DFT-PBE predicts that ordered W0.5Mo0.5N in Pmm2, orthorhombic (+3% biaxial strain in the (001) plane) has a distance from N to its farthest first-shell neighbor of 2.250 angstrom and a lattice strain Δd/d0 of the (001) planes of -1.828 %.

PBE0 predicts that wurtzite indium nitride (+1% biaxial strain in the (0001) plane) has a calculated band gap of 1.4 eV. Measurements on unstrained InN (P63mc) find a band gap of 0.7 eV (300 K, direct).

DFT (r2SCAN) predicts that AgTlTe2 in I-4m2, tetragonal has an atomic volume of 30 A^3/atom. As measured, it has a volume of 29.23 Å³/atom (diffraction).

PBEsol+D3 predicts that ZnSnO3 in R32 (+2% biaxial strain in the (0001) plane) has an elastic strain energy of 9.107 meV/atom and a mean biaxial stress (tension positive) of 6.316 GPa.

PBE+U gives Li4AuNiO5 in Cmcm a maximum site-projected spin moment of 1.870 μB.

DFT (LDA) predicts that ordered Ga0.5Al0.5Sb in P3m1, trigonal has an atomic volume of 28 A^3/atom.

DFT (LDA) predicts that PbCdSeTe in R3m, rhombohedral (at 6 GPa) has an atomic volume of 25 A^3/atom.

DFT-PBE gives C14 HfFe2 in P63/mmc, hexagonal (at 5 GPa) a magnetization M of 1.0 Bohr magnetons per atom. As measured, HfFe2 (Fd-3m) at ambient pressure has a net moment of 1.12 μB/atom (at 4.2 K).

PBE+D3(BJ) predicts that Mg3SeTe2 in P3m1, trigonal has a harmonic average of the effective mass of holes over crystal directions of 0.456 mₑ, a G_Hill of 12.50 GPa, a Hill-averaged Young's modulus of 34.00 GPa, a stiffness matrix element C11 of 61.32 GPa and a stiffness matrix element C12 of 31.68 GPa.

PET-OMat-S (machine-learned potential) predicts that Ge2Si3C3Sn2 in R3m, rhombohedral has an atomic volume of 17 A^3/atom.

DFT (LDA) gives wurtzite aluminum arsenide (+1.5% uniaxial strain along [1-100], other dimensions held) (remark: without LO-TO splitting) a highest-frequency Γ mode without LO–TO splitting of 358 cm⁻¹. Experimentally, unstrained AlAs (zinc blende, F-43m) has a highest zone-centre phonon of 363 cm⁻¹ (Raman).

rigid-ion Morse (force field) gives quartz (silica) in P3221, trigonal (+3% uniaxial strain along [1-100], other dimensions held) an elastic strain energy of 3.107 meV/atom and a tension-positive uniaxial stress of 2.654 GPa.